NaZn13-type BaCu13: theory against experiment

Band gap
- calculated, r2SCAN+rVV10: 0.00 eV
- calculated, r2SCAN meta-GGA: 0.00 eV
- experiment: 0 eV (a metal, no gap)

Debye temperature
- calculated, r2SCAN meta-GGA: 312 K
- experiment: 307 K (cubic NaZn13 type, calorimetric, low-temperature specific heat)